Computed values

MgAuF5 (P-1), Ag_{Mg} center, 1 out of 4 by hybrid DFT (HSE06) → unit-cell parameter a 3.872 Å, cell length b 5.203 Å, c-axis length 5.560 Å, mean dopant-site bond length (CN = 6) 2.207 Å, per-atom volume change ΔV/V0 4.893 %
beta-HCoO2, V_{H} (q = 0) center, simulation box of 64 atoms by B1WC → cell spin magnetic moment 1 μ_B
ZrIn2Ga (I4/mmm), V_{Ga} (q = 0) center, supercell size: 36 atoms, reference: pure elements by hybrid DFT (HSE06) (remark: doubtful: it includes the strain energy of another functional's geometry) → defect formation energy 2.23 eV
ScSH(11-20) surface (P-6m2), 3.5-Å-thick slab by WC → electron affinity (EA) 5.54 eV
TiV3In2C2 (P3m1), v_{V} (q = 0) center (site 1 of 3), simulation box of 32 atoms by hybrid DFT (HSE06) → electronic DOS in a window of about ±0.4 eV centered on the Fermi energy 0.395 states/eV per atom
Ruddlesden-Popper Sr2TiO4 (I4/mmm), As substituting for O (next to 1 Ti), 1 in 20 by r2SCAN+D3(BJ)-ATM → calculated largest gap near EF 0.795 eV, calculated energy gap between occupied and unoccupied states 0.000 eV [lab value: undoped Sr2TiO4 (I4/mmm): band gap 3.5 eV (powder, UV-Vis against BaSO4)]
MgIn3Sn2(0 1 0) surface (Cmmm), 7.1-Å-thick slab by DFT (r2SCAN) → work function 4.11 eV
GdCo2B2 (I4/mmm) by TASK → net spin moment 1.42 Bohr magnetons per atom [lab value: saturation moment per atom 1.4 μB (single crystal)]
KSnH(0 1 0) surface (P21/m), 11.4-Å-thick slab by HLE16 → electron affinity (EA) 2.87 eV
W4Te3Se9 (P1) by r2SCAN+rVV10 → E_form -0.20 eV/atom
Hf3Pd2In3 (P-62m) by DFT (r2SCAN) → electronic DOS in a window of about ±0.2 eV centered on the Fermi energy 0.611 states/eV per atom
Sn4Ge11Si (P3m1), V_{Sn} (q = 0) center (site 2 of 4), simulation box of 48 atoms by hybrid DFT (HSE06) → electronic DOS in a window of about ±0.4 eV centered on the Fermi energy 0.124 states/eV per atom
orthorhombic CaVO3 (Pnma), Au substituting for V, 1 in 8 by DFT (r2SCAN) → ΔE_sub 7.76 eV
Ca3PdGa3Ge2 (P-62m) by DFT-PBEsol → atomic volume 19.8 Å³ per atom
La2MnIr3Si4 (P-4m2), V_{Ir} (q = 0) center (4-fold site), supercell size: 30 atoms, reference: pure elements by DFT (r2SCAN) → defect formation energy 2.50 eV
Na2BiSbO4 (C2), N_{O} center (3-fold site), 1 out of 16 by hybrid DFT (HSE06) (remark: doubtful: it includes the strain energy of another functional's geometry) → ΔE_sub 4.66 eV
Ca3Pt2Rh2Ge4 (C2/m), In_{Ge} center (3-fold site), 1 out of 12 by DFT-PBEsol → electronic DOS in a window of about ±0.4 eV centered on the Fermi energy 0.414 states/eV per atom
Pb2SnSTeSe (Cmcm) by hybrid DFT (HSE06) → mass density 7.096 g/cc, average distance from each atom to its closest neighbor 2.897 Å, unit-cell parameter a 6.229 Å, cell length b 18.62 Å, c-axis length 6.229 Å, avg. distance from Se to its 6 NNs 3.122 Å
B20 RuSi, Os_{Ru} center, 1 out of 16 by evGW0@r2SCAN → calculated largest gap near EF 0.419 eV, calculated energy gap between occupied and unoccupied states 0.419 eV [lab value: undoped RuSi (P213): band gap 0.31 eV (activated resistivity)]
Mg5In6Al (Immm), Al_{Mg} (q = 0) center (site 3 of 3), simulation box of 36 atoms by DFT (LDA) → electronic DOS in a window of about ±0.4 eV centered on the Fermi energy 0.400 states/eV per atom
Au2Ga2Sb (P63/mmc), V_{Sb} (q = 0) center, supercell size: 30 atoms, reference: pure elements by DFT-PBEsol → defect formation energy 0.88 eV
Ni2AuCu (P4mm), Pt substituting for Ni (12-fold site), 1 in 16 by DFT-PBEsol → electronic DOS in a window of about ±0.4 eV centered on the Fermi energy 1.067 states/eV per atom, spin polarisation of the electronic states near the Fermi level -45.83 %, maximum spin magnetic moment on a single atom 0.534 μ_B
Sc8GeAs5 (I-4), Y_{Sc} center (site 2 of 2), 1 out of 16 by r2SCAN+SOC → electronic DOS in a window of about ±0.4 eV centered on the Fermi energy 0.857 states/eV per atom
Ga7AlSe5S3 (P3m1), V_{Se} (q = 0) center (site 1 of 5), supercell size: 48 atoms, reference: pure elements by rVV10 → defect formation energy 3.13 eV
Ta (P63/mmc), (0001) surface, 13.7 Å film by MS0 (remark: doubtful: it includes the strain energy of another functional's geometry) → γ_surf 3.57 J m⁻² [lab value: Ta (bcc, Im-3m): mean surface energy 2.8 J/m²]
Pb5SSe2Te2 (Immm), Se_{Pb} (q = 0) center (next to 2 S and 4 Te), supercell size: 30 atoms, reference: pure elements by MS1 (remark: doubtful: it includes the strain energy of another functional's geometry) → defect formation energy 1.41 eV
Sr4Al2Ge2BiAs (Pm) by DFT (r2SCAN) → mass density 4.364 g/cc, average distance from each atom to its closest neighbor 2.746 Å, unit-cell parameter a 7.849 Å, cell length b 4.298 Å, c-axis length 9.815 Å, β angle of the conventional unit cell 106.7 deg
Cr3Al4(1 0 0) surface (I4/mmm), 6.0-Å-thick slab by PBEsol+DMFT → calculated VBM–CBM gap 0.00 eV
HfRhSn (P-62c), V_{Rh} (q = 0) center (10-fold site), simulation box of 36 atoms by DFT (r2SCAN) → electronic DOS in a window of about ±0.4 eV centered on the Fermi energy 0.327 states/eV per atom
CuRuBr6 (C2/m), nanosheet, 1 ML by mBEEF (remark: doubtful: it includes the strain energy of another functional's geometry) → E_form -0.41 eV/atom
In7P4As2Sb (Cm), In_{P} (q = 0) center (site 4 of 4), supercell size: 42 atoms, reference: pure elements by SevenNet-l3i5 (machine-learned potential) → defect formation energy 1.44 eV
MgCd3SeTe3 (P3m1), (11-20) surface, 11.3 Å film by DFT-PBEsol → calculated Eg (direct) 1.516 eV